DFT results

Task: estimate the WC result for MnCo2NiAl4 (Pmmm) (P4/mmm order).
Answer: net spin moment 0.14 μB/atom

Q: What does PW91 give for tetragonal Ba2RuTaO6 (#123)?
A: The net spin moment is 0.10 μB/atom.

Task: estimate the BLYP result for FeCoPdAu (Pmmm).
Answer: net spin moment 1.24 μB/atom

Q: What does DFT (PBE) give for tetragonal Ca2RuTaO6 (#123)?
A: The net spin moment is 0.10 μB/atom.

Task: estimate the DFT (PBE) result for tetragonal SrFe2Bi2 (#139).
Answer: net spin moment 0.99 μB/atom

Task: estimate the DFT-LDA result for hexagonal HfV (#187).
Answer: net spin moment 0.49 μB/atom

Q: What does DFT (PBEsol) give for tetragonal La2RuAlO6 (#123)?
A: The net spin moment is 0.04 μB/atom.

When unstrained Ni3Fe (Pm-3m) is measured, the saturation moment per atom is 1.183 μB (magnetic induction).
Q: What does DFT (PBE) give for L12 Ni3Fe (-4.5% biaxial strain in the (001) plane)?
A: The net spin moment is 1.17 μB/atom.

Q: What does DFT (PBE) give for Sc6Mn16Pd7 (Fm-3m)?
A: The net spin moment is 1.80 μB/atom.

Q: What does DFT (PBE) give for Sr2CoReO6 (I4/m) (remark: not the ground state)?
A: The net spin moment is 0.20 μB/atom.

Q: What does PBE+U give for orthorhombic Sr2Cr2O5 (#55)?
A: The net spin moment is 0.00 μB/atom.

Q: What does DFT (PBEsol) give for hexagonal MnTe (#194) (-1% uniaxial strain along [11-20]) (remark: not the ground state; doubtful)?
A: The net spin moment is 1.84 μB/atom.

Task: estimate the BLYP result for trigonal Co5Ag6Al (#156).
Answer: net spin moment 0.71 μB/atom

Task: estimate the DFT (PBEsol) result for FeCoB2 (P21/m).
Answer: net spin moment 0.25 μB/atom

Task: estimate the rev-vdW-DF2 result for orthorhombic FeSe (#67) (-1.5% uniaxial strain along [010]).
Answer: net spin moment 0.00 μB/atom

Q: What does DFT (PBE) give for orthorhombic La3Ni2Ga2 (#57)?
A: The net spin moment is 0.00 μB/atom.

As measured, Fe0.333Co0.333Ni0.333 (alloy, Fm-3m) has a saturation moment per atom of 1.702 μB (5 K, SQUID magnetometry).
Q: What does revTPSS give for monoclinic FeCoNi (#10)?
A: The net spin moment is 1.69 μB/atom.

Experiment gives Co (P63/mmc) a saturation moment per atom of 1.72 μB (from saturation magnetisation).
Q: What does DFT-LDA give for hcp Co (P63/mmc)?
A: The net spin moment is 1.55 μB/atom.

Q: What does DFT (PBEsol) give for NiO (P42/mmc) (on the lattice of CuO)?
A: The net spin moment is 0.00 μB/atom.

Q: What does r2SCAN+rVV10 give for orthorhombic FeTaSe4 (#65) (remark: not the ground state)?
A: The net spin moment is 0.58 μB/atom.

Task: estimate the DFT-LDA result for cubic TiCo2 (#227) (on the lattice of ZrCo2).
Answer: net spin moment 0.00 μB/atom

Q: What does DFT-LDA give for hexagonal SbVSe4 (#187)?
A: The net spin moment is 0.14 μB/atom.

Task: estimate the DFT (PBE) result for tetragonal Cr3RuAg4B2 (#127).
Answer: net spin moment 0.38 μB/atom

Q: What does r2SCAN meta-GGA give for monoclinic Pb2CoVO6 (#12)?
A: The net spin moment is 0.00 μB/atom.